Simulation summary

When NbTaRuC (P6̄m2) is calculated with GGA-PBEsol, the theoretical electronic band gap is 0.00 eV.

We ran GGA-PBEsol on Li₃Zn (I4/mmm) and found that its theoretical electronic band gap is 0.00 eV.

We ran r²SCAN on ScInPbI₆ (P312) and found that its theoretical electronic band gap is 2.16 eV.

We ran DFT-LDA on Nowotny–Juza LiZnAs (P = 6 GPa) and found that its theoretical electronic band gap is 0.80 eV. Measurements on LiZnAs (F-43m) at ambient pressure find a band gap of 1.5 eV (direct).

We ran DD-PBE0 on LuGaTe3 (Cmc21) (on the lattice of ScGaTe3) and found that its theoretical electronic band gap is 0.84 eV.

When In₆Al₂O (Fm3̄m) is calculated with HSE03, the theoretical electronic band gap is 0.00 eV.

When In2GaAsBi2 (I-4m2) (on the lattice of In2GaAsSb2) is calculated with HSE, the theoretical electronic band gap is 0.00 eV.

When Li₂NbSbO₆ (R3̄) is calculated with r²SCANh, the theoretical electronic band gap is 4.32 eV.

We ran GGA-PBEsol on ordered Mg₀.₂₅Cd₀.₅Zn₀.₂₅Te (R3m) and found that its theoretical electronic band gap is 0.88 eV.

When Na2In2SiGe3O12 (P1) is calculated with r²SCAN, the theoretical electronic band gap is 3.53 eV.

We ran HSE on Ga3AlPAs3 (P3m1) and found that its theoretical electronic band gap is 1.63 eV.

When Hg3STe2 (Cmc21) is calculated with vdW-DF-C09, the theoretical electronic band gap is 0.00 eV.

We ran HSE on Au₂AgZn (P4/mmm) (P = 8 GPa) and found that its theoretical electronic band gap is 0.00 eV.

We ran HSE on Na2HgBr2I2 (P1) (on the lattice of Ag2HgBr2I2) and found that its theoretical electronic band gap is 3.23 eV.

When ordered Cd₀.₂Zn₀.₈Se₀.₆Te₀.₄ (R3m) is calculated with r²SCAN+rVV10, the theoretical electronic band gap is 0.43 eV.

We ran r²SCAN+D3(BJ) on tetragonal YOF (P4/nmm) and found that its theoretical electronic band gap is 5.62 eV. In experiments on YOF (R-3m), the band gap is 7.2 eV (powder).

We ran HSE on ordered In₀.₅Al₀.₅Sb (P4̄m2) and found that its theoretical electronic band gap is 1.15 eV.

When Hf3Zr2S6Se4 (P3m1) (at 0.5 GPa) is calculated with rVV10, the theoretical electronic band gap is 0.17 eV.

When ordered CdSe₀.₅S₀.₅ (P4̄m2) is calculated with GGA-PBEsol, the theoretical electronic band gap is 0.68 eV.

We ran HSE on La₂InSi (Fm3̄m) and found that its theoretical electronic band gap is 0.00 eV.

When BaY2O4 (Cmcm) (on the lattice of BaLa2O4) is calculated with HSE, the theoretical electronic band gap is 4.58 eV.

We ran HSE on InSiO₃ (P3̄1m) and found that its theoretical electronic band gap is 3.31 eV.

We ran HSE on Ba₂CaTaO₆ (C2/m) and found that its theoretical electronic band gap is 0.00 eV.

When L12 FePt₃ (Pm3̄m) (+1.6% (001) biaxial strain) is calculated with MVS (remark: not the ground state), the theoretical electronic band gap is 0.00 eV.

We ran HISS on ordered Ge₀.₂₅Si₀.₇₅ (P2/m) (-1% (010) biaxial strain) and found that its theoretical electronic band gap is 0.93 eV.

When Pb5Sn2S5Se2 (R3m) is calculated with HSE, the theoretical electronic band gap is 0.43 eV.

We ran r²SCAN on ordered Mg₀.₇₅Cd₀.₂₅O (Imm2) and found that its theoretical electronic band gap is 2.34 eV.

We ran HSE on trirutile-type MgTa₂O₆ (+3% (001) biaxial strain) and found that its theoretical electronic band gap is 4.30 eV. Measurements on unstrained MgTa2O6 (P42/mnm) find a band gap of 4.28 eV (absorption edge in optical transmission).

When ordered Sc₀.₅In₀.₂₅Ga₀.₂₅N (P3m1) (+1.6% uniaxial deformation along [0001], cell otherwise fixed) is calculated with evGW0@r²SCAN, the theoretical electronic band gap is 2.44 eV.

We ran HISS on In2Al2P3As (Amm2) (on the lattice of In2Al2P3Sb) and found that its theoretical electronic band gap is 2.16 eV.

When CsK₃AuCl₃ (Pm3̄m) is calculated with GGA-PBEsol, the theoretical electronic band gap is 3.76 eV.

We ran AM05 on Rb₂NaInI₄ (P2/m) and found that its theoretical electronic band gap is 2.80 eV.